{"compound": "MgZnCd2O4", "space_group": "Cmc21", "method": "MACE-MPA-0 (machine-learned potential)", "E_form [eV atom⁻¹]": -1.6}
{"compound": "Si3CGe2", "space_group": "P3m1", "system": "neutral Si interstitial, 24-atom cell", "method": "PBEsol", "largest displacement magnitude among host-lattice atoms [Å]": 1.500}
{"compound": "In3GaAl2P2As4", "space_group": "P1", "method": "PBEsol", "E_form [eV atom⁻¹]": -0.3}
{"compound": "AlN", "space_group": "F-43m", "method": "PBE", "incompressibility [GPa]": 194, "expt.": "AlN (wurtzite, P63mc): bulk modulus 208 GPa"}
{"compound": "ordered MnSi0.5Ge0.5(001)", "space_group": "P21", "system": "t_film = 13.8 Å", "method": "PBEsol", "magnetic moment per atom [μB/atom]": 0.7}
{"compound": "CsOs2O6", "space_group": "I41/amd", "system": "neutral Cs vacancy defect (VCs), calculated in a cell of 36 atoms", "method": "SCAN", "remark": "doubtful: the average over energy may be far from the value at the Fermi level itself, and can even change the other way", "density of electronic states g(E) within roughly 0.4 eV on either side of the Fermi level [states/eV per atom]": 0.595}
{"compound": "Y2Si3N4O3 melilite(100)", "system": "t_film = 11.4 Å", "method": "r2SCAN", "electron affinity χ [eV]": 2.7}
{"compound": "CsICl2(10-10)", "space_group": "R-3m", "system": "t_film = 5.4 Å", "method": "HSE06@PBE", "ionisation energy [eV]": 6.6}
{"compound": "B2PSb", "space_group": "P3m1", "system": "(11-20) surface, 8.7 Å film", "method": "PBEsol", "remark": "doubtful: it includes the strain energy of another functional's geometry", "surface energy per unit area [J/m2]": 1.0}
{"compound": "Li4BaN2", "space_group": "I41/amd", "method": "PBEsol", "E_form [eV atom⁻¹]": -0.5}
{"compound": "HfSnO4", "space_group": "I41md", "method": "LAK", "calculated E_gap [eV]": 3.3}
{"compound": "Pt2Mo-type VNi2", "space_group": "Immm", "method": "LDA", "remark": "doubtful: it includes the strain energy of another functional's geometry", "E_form [eV atom⁻¹]": -0.3}
{"compound": "β-Si3N4(0001)", "space_group": "P63/m", "system": "t_film = 4.4 Å", "method": "PBE", "calculated minimum direct band gap [eV]": 1.371, "expt.": "bulk Si3N4 (Fd-3m): band gap 5.05 eV"}
{"compound": "CdZn5", "space_group": "P-6m2", "system": "neutral Zn vacancy defect (VZn) (site 3 of 3), Cd-rich case, periodic cell with 24 atoms", "method": "LDA", "remark": "doubtful: it includes the strain energy of another functional's geometry", "E_form [eV]": 1.0}
{"compound": "Si4C", "space_group": "I-4m2", "system": "Sb-on-Si substitution (SbSi) (site 5 of 5), 12.5% Sb doping", "method": "r2SCAN", "density of electronic states g(E) within roughly 0.4 eV on either side of the Fermi level [states/eV per atom]": 0.187}
{"compound": "La3Al2GaO9", "space_group": "P-3m1", "method": "SevenNet-l3i5 (machine-learned potential)", "Voigt–Reuss–Hill shear modulus [GPa]": 106.6, "aggregate Young's modulus Y (VRH) [GPa]": 269.1, "frequency of the highest optical mode at Γ in the computed cell [1/cm]": 750.4, "ΔE_mix vs. Pm-3m LaAlO3 and Pm-3m LaGaO3 [meV atom⁻¹]": 0.606, "Hill-averaged Poisson ratio": 0.262, "polycrystalline longitudinal elastic wave velocity v_l [km s⁻¹]": 7.042}